Crystal  Space group  System  lab value  Method  Remark  Result
Sn2HfTiO6  I4mm  -  -  r2SCAN meta-GGA  -  min. optical phonon freq. at Γ (imag. as negative) -75.97 1/cm
rhombohedral molybdenum(IV) sulfide  -  -0.75% equibiaxial strain in (0001)  unstrained MoS2 (R3m): volume 17.68 Å³/atom (diffraction)  PBE+D3(BJ)  -  V/N 17.0 A^3/atom
B2 rubidium chloride  -  +1% equibiaxial strain in (110)  unstrained RbCl (rocksalt, Fm-3m): band gap 8.2 eV (80 K, direct, Γ15(3/2)-Γ1 interband threshold, optical absorption)  PBEsol+SOC  -  computed E<sub>gap</sub> 4.87 eV
Nb<sub>2</sub>CrMnP<sub>2</sub>  Pmn2<sub>1</sub>, orthorhombic  -  -  DFT (PBEsol)  -  electronic density of states near the Fermi level (within about 0.4 eV) 0.742 states/eV per atom; electron spin polarization in an energy window around E<sub>F</sub> -16.27 %; largest local magnetic moment (spin contribution) 1.554 μ_B
HfZrS<sub>2</sub>Se<sub>2</sub>  P-3m1, trigonal  +3% uniaxial deformation along [1-100]  -  MACE-MPA-0+D3(BJ) (machine-learned potential)  -  min. optical phonon freq. at Γ (imag. as negative) 21.60 1/cm
ScFe<sub>6</sub>Ge<sub>6</sub>  P6/mmm, hexagonal  spin-paired calculation  -  DFT (PBE)  -  E − E<sub>FM</sub> (reference started ferromagnetic) 197.8 meV per Fe atom
TaRuN<sub>2</sub>  P-6, hexagonal  -  -  PET-OMat-S (machine-learned potential)  -  V/N 11.3 A^3/atom
Ge<sub>7</sub>SSe<sub>3</sub>Te<sub>3</sub>  Cm, monoclinic  -  -  r2SCAN meta-GGA  doubtful  direction-averaged hole mass m<sub>h</sub> (harmonic mean) 0.185 m₀
TaWCo<sub>6</sub>  P-6m2, hexagonal  +1.5% equibiaxial strain in (0001)  -  EAM (force field)  -  V/N 12.4 A^3/atom
InS (indium(II) sulfide)  I4/mcm, tetragonal  uniaxial ε_[110] = -2.25%, ε<sub>⊥</sub> = 0  -  DFT-LDA  -  strain energy 2.186 meV/atom; applied uniaxial stress (σ > 0 for tension) -1.268 GPa
ZrTiPd<sub>2</sub>Sn<sub>2</sub>  P-4m2, tetragonal  under 6 GPa  -  DFT (PBEsol)  -  volumetric strain -4.001 %
Sc<sub>2</sub>FeAlO<sub>6</sub>  C2/m, monoclinic  -  -  DFT (PBEsol)  -  V/N 10.1 A^3/atom
ZrSSe  C2/m, monoclinic  uniaxial ε_[010] = +1.5%, ε<sub>⊥</sub> = 0  -  GLLB-SC  -  computed minimum vertical band gap 1.334 eV
Al<sub>2</sub>O<sub>3</sub> (aluminium oxide)  R-3, rhombohedral  -4.5% equibiaxial strain in (0001)  unstrained Al2O3 (sapphire, R-3c): band gap 9.0 eV  HSE06 hybrid DFT  -  computed minimum vertical band gap 8.290 eV
Ta<sub>2</sub>CSi  R-3m, rhombohedral  -  -  DFT (PBE)  -  ΔH<sub>f</sub> -0.39 eV atom⁻¹
Co<sub>3</sub>Cu  P-3m1, trigonal  -  -  SCAN  doubtful: it includes the strain energy of another functional's geometry  ΔH<sub>f</sub> 0.03 eV atom⁻¹
Na<sub>2</sub>Li<sub>2</sub>Se<sub>3</sub>O  P3m1, trigonal  -  -  r²SCAN+D4  doubtful: it includes the strain energy of another functional's geometry  ΔH<sub>f</sub> -0.97 eV atom⁻¹
A15 Cr<sub>3</sub>Ge  -  uniaxial ε_[110] = -3%, ε<sub>⊥</sub> = 0  -  r2SCAN meta-GGA  -  electronic density of states near the Fermi level (within about 0.2 eV) 0.686 states/eV per atom; strain energy 15.63 meV/atom; applied uniaxial stress (σ > 0 for tension) -14.81 GPa
PdNi<sub>3</sub>GeSi  Pmma, orthorhombic  under 3 GPa  -  DFT (PBE)  -  V/N 12.4 A^3/atom
Mg<sub>3</sub>Al<sub>2</sub>N<sub>4</sub>  C2/c, monoclinic  under biaxial strain of -2.25% in the (010) plane, other dimensions fixed  -  DFT (PBEsol)  -  strain energy 9.582 meV/atom; mean in-plane stress (negative in compression) -6.468 GPa
Ga<sub>3</sub>Al<sub>3</sub>P<sub>5</sub>As  Pmm2, orthorhombic  uniaxial ε_[100] = +1%, ε<sub>⊥</sub> = 0  -  GFN1-xTB (tight binding)  -  strain energy 0.780 meV/atom; applied uniaxial stress (σ > 0 for tension) 1.159 GPa
In<sub>3</sub>GaSe<sub>3</sub>S  -  two-dimensional (2D) nanosheet, both in-plane lattice constants changed by +1.5%  -  r2SCAN meta-GGA  doubtful  direction-averaged hole mass m<sub>h</sub> (harmonic mean) 3.520 m₀
HfZr  P-6m2, hexagonal  -1% equibiaxial strain in (0001)  -  SevenNet-l3i5 (machine-learned potential)  without LO-TO splitting  highest-frequency Γ mode without LO–TO splitting 91 1/cm
SnSSe  P3m1, trigonal  -  -  PBE+D3(BJ)  -  V/N 24.0 A^3/atom
MnCuTi2O6  R3  -  -  DFT (PBEsol)  -  electronic density of states near the Fermi level (within about 0.2 eV) 0.304 states/eV per atom; electron spin polarization in an energy window around E<sub>F</sub> 95.34 %; largest local magnetic moment (spin contribution) 3.423 μ_B
BaSrHg10  P6/mmm  -  -  PET-OMAD-S (machine-learned potential)  -  min. optical phonon freq. at Γ (imag. as negative) -27.35 1/cm
Ba<sub>2</sub>F<sub>2</sub>ClI  P4mm, tetragonal  -  -  HSE06@PBE  -  computed E<sub>gap</sub> 5.49 eV
Ti<sub>4</sub>Si<sub>3</sub>Ge  Fmmm, orthorhombic  -2.4% uniaxial deformation along [001]  -  DFT (PBEsol)  -  electronic density of states near the Fermi level (within about 0.2 eV) 0.571 states/eV per atom; strain energy 2.353 meV/atom; applied uniaxial stress (σ > 0 for tension) -2.074 GPa
Fe3Pt6Ni2Ag  C2/m  +1.2% biaxial strain in the (010) plane  -  SevenNet-0 (machine-learned potential)  -  V/N 14.4 A^3/atom
VCuCl<sub>2</sub>F  C2/m, monoclinic  -  -  HSE06 hybrid DFT  -  computed E<sub>gap</sub> 2.94 eV
Li<sub>2</sub>TaOsO<sub>6</sub>  R3, rhombohedral  -2.4% equibiaxial strain in (0001)  -  DFT (PBE)  -  V/N 10.3 A^3/atom
MgSnZn<sub>2</sub>O<sub>4</sub>  P-42m, tetragonal  under 8 GPa  -  DFT (PBE)  -  volumetric strain -6.394 %